Calculated properties

SnAl2ZnP4 (space group I-42m, No. 121) was studied in r2SCAN+SOC, where its cell volume per atom equals 22 Å³/atom.
Within DFT (PBEsol), Zr2N2O (space group I4/mmm) is found to have a cell volume per atom of 18 Å³/atom.
ZnAl2O4 spinel (space group Fd-3m) was studied in SevenNet-0 (machine-learned potential), where its cell volume per atom equals 10 Å³/atom. When it is measured, the volume is 9.44 Å³/atom (diffraction).
Ti2ZrSi6 (space group C222, No. 21) was studied in r2SCAN+rVV10, where its cell volume per atom equals 15 Å³/atom.
Within DFT (PBEsol), Zn2Au2Pd (space group R-3m, No. 166) (under biaxial strain of -1% in the (0001) plane) is found to have a cell volume per atom of 15 Å³/atom.
Within WC, ZrTi3C4 (space group Pm-3m) is found to have a cell volume per atom of 11 Å³/atom.
Within r2SCAN meta-GGA, RuTa2 (space group P-3m1, No. 164) is found to have a cell volume per atom of 16 Å³/atom.
TiRuHf2O8 (space group Cmmm, No. 65) was studied in N12, where its cell volume per atom equals 11 Å³/atom.
Within PET-OMat-S (machine-learned potential), Cu2NiSiO4 (space group P2/m) is found to have a cell volume per atom of 10 Å³/atom.
Within DFT (PBEsol), Ni2Co2Ru (space group R-3m, No. 166) (under biaxial strain of +0.8% in the (0001) plane) is found to have a cell volume per atom of 11 Å³/atom.
Within DFT (PBEsol), Al3Ni4Pt2Ge3 (space group I4/mmm, No. 139) is found to have a cell volume per atom of 13 Å³/atom.
Se2Te (space group C2, No. 5) was studied in rVV10 (remark: doubtful: it relaxed to a cell whose proportions differ from the given one's by over 8%), where its cell volume per atom equals 29 Å³/atom.
Within rSCAN, NbWMo2 (space group P4/mmm) is found to have a cell volume per atom of 16 Å³/atom.
Within PET-OMAD-S (machine-learned potential), Nb (space group Fddd) (+1.5% biaxial strain in the (010) plane) is found to have a cell volume per atom of 18 Å³/atom. When unstrained Nb (Im-3m) is measured, the volume is 18.56 Å³/atom (diffraction).
Within DFT (PBEsol), AgRuZrMg (space group P4mm, No. 99) is found to have a cell volume per atom of 18 Å³/atom.
HgGeSb2 (space group R-3m, No. 166) was studied in r2SCAN meta-GGA, where its cell volume per atom equals 25 Å³/atom.
Within DFT (PBEsol), IrCuZn4 (space group P4/mmm) is found to have a cell volume per atom of 16 Å³/atom.
ordered AlP0.5As0.25Sb0.25 (space group R3m, No. 160) (under biaxial strain of -1.5% in the (0001) plane) was studied in r2SCAN meta-GGA, where its cell volume per atom equals 23 Å³/atom.
AlSc2N3 (space group Immm, No. 71) (+2.4% [010] uniaxial strain) was studied in SevenNet-l3i5 (machine-learned potential), where its cell volume per atom equals 11 Å³/atom.
dihafnium silicide (space group I4/mcm, No. 140) (under biaxial strain of +1.2% in the (001) plane) was studied in DFT-LDA, where its cell volume per atom equals 18 Å³/atom.
Within OFR2, WPt5 (space group P-62m) (at 1.5 GPa) is found to have a cell volume per atom of 15 Å³/atom.
In4ZnAs4Se (space group R3m, No. 160) was studied in DFT (PBEsol), where its cell volume per atom equals 27 Å³/atom.
InSc2Se (space group R3m, No. 160) was studied in r2SCAN meta-GGA, where its cell volume per atom equals 23 Å³/atom.
ordered Sn0.5Ge0.25Si0.25 (space group P3m1, No. 156) (under biaxial strain of +1.5% in the (11-20) plane) was studied in GFN1-xTB (tight binding), where its cell volume per atom equals 28 Å³/atom.